{"formula": "BBeGaO4", "sg": "No. 148", "xc": "r²SCAN", "shear modulus [GPa]": 82, "Young's modulus [GPa]": 212}
{"formula": "disodium tetrachloromercurate (Na2HgCl4)", "sg": "No. 55", "case": "NM calculation", "xc": "r2SCAN+rVV10", "volume [Å³ per atom]": 23}
{"formula": "CaN3NbO3ScTa", "sg": "No. 146", "xc": "HSE06", "formation energy [eV per atom]": -2.2}
{"formula": "LiO4TiW", "sg": "No. 91", "xc": "r2SCAN+U", "remark": "with spin-orbit coupling", "energy above competing phases [meV/atom]": 116}
{"formula": "MgTe", "sg": "P6422", "xc": "r2SCAN+rVV10", "shear modulus [GPa]": 15, "Young's modulus [GPa]": 40}
{"formula": "K3Tc4O12", "sg": "P4/mmm", "xc": "r2SCAN+rVV10", "density [g/cm³]": 5.16, "energy above competing phases [meV/atom]": 58, "cohesive energy [eV/atom]": 5.13, "states at Fermi level [per eV per atom]": 0.34}
{"formula": "C7Cr9N2", "sg": "No. 71", "case": "(130)-oriented surface", "xc": "r²SCAN", "work function [eV]": 4.3}
{"formula": "ZrMo6O20", "sg": "P-1", "xc": "rev-vdW-DF2", "density [g/cm³]": 4.11, "energy above competing phases [meV/atom]": 30}
{"formula": "NNbO3Ti", "sg": "No. 12", "xc": "r2SCAN+U", "shear modulus [GPa]": 60, "Young's modulus [GPa]": 164}
{"formula": "AgBi4Rh7Se11Sn", "sg": "No. 146", "case": "temperature: 300", "xc": "Boltzmann equation in PET-MAD, on a structure that the potential relaxed and DFT didn't", "share of the lattice thermal conductivity that is tunnelling between modes at 300 K by the Boltzmann equation in a learned potential [%]": 3.72, "share of the heat-carrying phonons' scattering that is by four-phonon collisions at 300 K by the Boltzmann equation in a learned potential [%]": 4.2, "free path beyond which half of the heat is carried at 300 K by the Boltzmann equation in a learned potential [nm]": 101.0, "lattice thermal conductivity along a at 300 K by the Boltzmann equation in a learned potential [W/(m K)]": 3.64, "lattice thermal conductivity along b at 300 K by the Boltzmann equation in a learned potential [W/(m K)]": 3.64, "lattice thermal conductivity along c at 300 K by the Boltzmann equation in a learned potential [W/(m K)]": 3.83}
{"formula": "Cu3O6W", "sg": "No. 205", "case": "gap: HSE06, wavelength: 193, period: 100, width: 30, height: 150", "xc": "an index that was given by hand", "remark": "a lower bound, with an index that was given by hand", "wire-grid extinction ratio at 193 nm [dB]": 64.4}
{"formula": "Be2Ca2MgP2S2", "sg": "No. 164", "xc": "HSE06+D3", "computed band gap [eV]": 1.8}
{"formula": "BaAl3", "sg": "P63/mmc", "xc": "r²SCAN", "density [g/cm³]": 3.30, "energy above competing phases [meV/atom]": 84, "cohesive energy [eV/atom]": 3.41, "states at Fermi level [per eV per atom]": 0.82}
{"formula": "C-type gadolinium sesquioxide", "xc": "r²SCAN", "volume [Å³ per atom]": 16, "experiment": "volume 15.70 Å³/atom (diffraction)"}
{"formula": "AsTe2", "sg": "No. 164", "xc": "HSE06", "computed least direct gap [eV]": 0.49}
{"formula": "PtSiS", "sg": "R3m", "xc": "DD-r2SCANH with spin-orbit coupling", "excess of the least direct gap over the band gap by DD-r2SCANH [eV]": 0.56}
{"formula": "In3K2Na2O8Sc", "sg": "No. 166", "case": "wavelength: 248, thickness: 2000, diameter: 50, bias: 3, gap: HSE06, bands: semilocal", "xc": "a photodiode's simulation (drift-diffusion, with HSE06's gap and AMSET on r2SCAN's bands)", "photodiode bandwidth [GHz]": 6.43, "quantum efficiency at 248 nm [%]": 100, "bandwidth-efficiency product [GHz]": 6.43, "saturation current density [A/cm²]": 482.0}
{"formula": "silicon sesquitelluride (Si2Te3)", "sg": "No. 5", "case": "temperature: 600, bands: hse06, carriers: electrons, doping: 19", "xc": "perturbation theory (r2SCAN)", "electronic permittivity, as AMSET was given it": 7.3}
{"formula": "As4Ga6GeSe4Te", "sg": "No. 1", "xc": "r²SCAN", "bulk modulus [GPa]": 48}
{"formula": "Bi2HfO4S", "sg": "No. 14", "xc": "r2SCAN+rVV10", "electrons' distance to the next band at their edge [eV]": 0.52, "holes' least distance to the next band, among the states near their edge [eV]": 0.00, "hole mass in the lightest direction [mₑ]": 0.51, "hole mass in the heaviest direction [mₑ]": 25.68, "distance from the holes' edge to the other spin's [eV]": 0.00, "holes' distance to the next band at their edge [eV]": 0.05}
{"formula": "IrRe7", "sg": "No. 194", "xc": "time-dependent r2SCAN", "main peak of electron energy loss by TDDFT [eV]": 29.0}
{"formula": "Sb2TeS2", "sg": "Pnma", "case": "(100) surface", "xc": "r2SCAN+rVV10", "ionization energy [eV]": 5.5}
{"formula": "copper ditelluride (CuTe2)", "sg": "No. 205", "case": "(210)-oriented surface", "xc": "LDA", "surface energy [J/m²]": 0.5}
{"formula": "Cu2Si2Th", "sg": "No. 139", "xc": "r²SCAN", "formation energy [eV per atom]": -0.6}